DFT results

At the HSE06 level, tetragonal Li2FeAgAs2 [P-4m2] shows a computed direct band gap of 0.96 eV.
At the PBE level, tetragonal BaFe2O4 [I422] shows a largest atom-resolved magnetic moment of 3.05 μ_B, a spontaneous magnetization of 0.00 T and an energy of the lowest non-ferromagnetic order relative to the ferromagnetic state of -530 meV per magnetic atom. In experiments on BaFe2O4 (Cmc21), the ordered moment is 4.58 μB (for Fe).
According to r2SCAN, orthorhombic Ni4CuAs2 [Pnnm] (no spin) has a crystallographic density D_x of 8.37 g/cm^3, a cohesive energy of 4.13 eV per atom and a DOS at the Fermi level of 0.526 per eV per atom.
According to r²SCAN+rVV10, δ-Mg(BH4)2 has an average volume per atom of 8.4 Å³/atom.
According to r2SCAN, monoclinic MnS2 [P21/c] has an average volume per atom of 13.5 Å³/atom. In experiments on MnS2 (Pa-3), the volume is 18.76 Å³/atom (diffraction).
At the r2SCAN level, monoclinic Co5Al3O12 [Pc] shows an average volume per atom of 8.5 Å³/atom.
According to PBE, orthorhombic AgTe [Pbca] has a crystallographic density D_x of 6.93 g/cm^3, an energy relative to competing phases of -1 meV atom⁻¹ and a cohesive energy of 2.52 eV per atom. In experiments on AgTe (empressite, Pnma), the density is 7.51 g/cm³ (298 K, specific gravity).
According to r²SCAN+rVV10, BaTi(BO3)2 [P63/m] has a G of 30 GPa and an elastic modulus (E) of 83 GPa.
At the r2SCAN level, Ti3NH4 [R-3m] shows an energy relative to competing phases of 14 meV atom⁻¹, a cohesive energy of 4.43 eV per atom and a DOS at the Fermi level of 0.29 per eV per atom.
According to r²SCAN+rVV10, tetragonal BaAl2S4 [I-4] has an average volume per atom of 25.9 Å³/atom.
At the PBEsol+DMFT at 600 K with no U on the anions, paramagnetic level, alpha-Fe2O3 (double counting: following, kelvin: 600) shows a DMFT spectral gap in the paramagnetic state of 2.9 eV, a largest PM-state long-lived site magnetic moment along one axis calculated with DMFT of 4.6 μ_B and a largest equal-time local moment along one axis in DMFT of 4.64 μ_B. In the lab, Fe2O3 (α, R-3c) shows a band gap of 2.2 eV (pure).
At the PBE level, AlB3O6 [C2/c] shows a formation energy of -2.52 eV per atom.